Calculated properties

Compound	Symmetry	System	Method	Result	measured
MgCdZnSe₃	#156	-	MACE-MPA-0+D3(BJ) (machine-learned potential)	elastic constant C44 13.08 GPa; Poisson's ratio (Hill average) 0.357; longitudinal speed of sound in a polycrystal 3.934 km/s; transverse speed of sound in a polycrystal 1.853 km/s; elastic Debye temperature 210.0 K	-
ZnSiN₂ (zinc silicon nitride)	#187	-	DFT (LDA)	elastic constant C44 9.52 GPa	-
MgCd₂ZnS₄	#160	-	SevenNet-0 (machine-learned potential)	elastic constant C44 16.68 GPa; Poisson's ratio (Hill average) 0.345; longitudinal speed of sound in a polycrystal 4.609 km/s; transverse speed of sound in a polycrystal 2.243 km/s; elastic Debye temperature 260.7 K	-
face-centered cubic ruthenium	-	-	DFT-PBEsol	elastic constant C44 271.1 GPa; Poisson's ratio (Hill average) 0.251; longitudinal speed of sound in a polycrystal 7.000 km/s; transverse speed of sound in a polycrystal 4.036 km/s; elastic Debye temperature 562.0 K	Ru (P63/mmc): transverse speed of sound = 3.668 km/s (polycrystal, 293 K), Debye temperature = 600 K (0 K); Ru (hcp, P63/mmc): Poisson's ratio = 0.25, longitudinal speed of sound = 6534 m/s
Au	Fm-3m	-	DFT-PBE	elastic constant C44 26.76 GPa	C44 = 42.4 GPa (cubic, 298 K)
NbAl	#123	-	DFT-PBEsol	elastic constant C44 108.7 GPa	-
TiWCo3Al3	P-4m2	-	PET-OMat-S (machine-learned potential)	elastic constant C44 83.48 GPa; Poisson's ratio (Hill average) 0.360	-
WSe₂ (tungsten diselenide)	#194	in the unit cell of WS₂	PET-MAD-S 1.6+D3(BJ) (machine-learned potential)	elastic constant C44 19.91 GPa; Poisson's ratio (Hill average) 0.299	WSe2 (2H, P63/mmc): C44 = 18.6 GPa (few layers, 300 K, Raman spectroscopy with linear chain analysis)
Cr₆RuCoN₂	#123	-	SevenNet-l3i5 (machine-learned potential)	elastic constant C44 25.89 GPa	-
KBe₂BO₃H₂	#155	-	SevenNet-l3i5 (machine-learned potential)	elastic constant C44 16.52 GPa; Poisson's ratio (Hill average) 0.243; longitudinal speed of sound in a polycrystal 7.722 km/s; transverse speed of sound in a polycrystal 4.498 km/s; elastic Debye temperature 643.7 K	-
Rh2As	Fm-3m	-	DFT-PBEsol	elastic constant C44 54.79 GPa; Poisson's ratio (Hill average) 0.340; longitudinal speed of sound in a polycrystal 5.576 km/s; transverse speed of sound in a polycrystal 2.746 km/s; elastic Debye temperature 369.4 K	-
LuGa₂AlO₆	#146	-	MACE-MPA-0+D3(BJ) (machine-learned potential)	elastic constant C44 80.04 GPa; Poisson's ratio (Hill average) 0.307; longitudinal speed of sound in a polycrystal 6.457 km/s; transverse speed of sound in a polycrystal 3.409 km/s; elastic Debye temperature 522.9 K	-
Al₂AsBi	#156	-	PET-MAD-S 1.6 (machine-learned potential)	elastic constant C44 25.28 GPa; Poisson's ratio (Hill average) 0.270; longitudinal speed of sound in a polycrystal 4.275 km/s; transverse speed of sound in a polycrystal 2.400 km/s; elastic Debye temperature 263.8 K	-
Sn₃STe₂	#164	in the unit cell of Pb₃STe₂	DFT-PBE	elastic constant C44 29.79 GPa; Poisson's ratio (Hill average) 0.215; longitudinal speed of sound in a polycrystal 3.315 km/s; transverse speed of sound in a polycrystal 1.997 km/s; elastic Debye temperature 206.1 K	-
bcc niobium	-	-	DFT-PBEsol	elastic constant C44 18.26 GPa; Poisson's ratio (Hill average) 0.422; longitudinal speed of sound in a polycrystal 5.043 km/s; transverse speed of sound in a polycrystal 1.854 km/s; elastic Debye temperature 241.8 K	C44 = 28.2 GPa (bcc, single crystal, 298 K), Poisson's ratio = 0.4 (bcc, 298 K), longitudinal speed of sound = 4.92 km/s (polycrystal, 293 K), transverse speed of sound = 2090 m/s, Debye temperature = 275 K (compiled low-temperature limit)
TiCuAl₂	#160	-	PET-OMat-S (machine-learned potential)	elastic constant C44 43.49 GPa; Poisson's ratio (Hill average) 0.334; longitudinal speed of sound in a polycrystal 5.815 km/s; transverse speed of sound in a polycrystal 2.905 km/s; elastic Debye temperature 390.7 K	-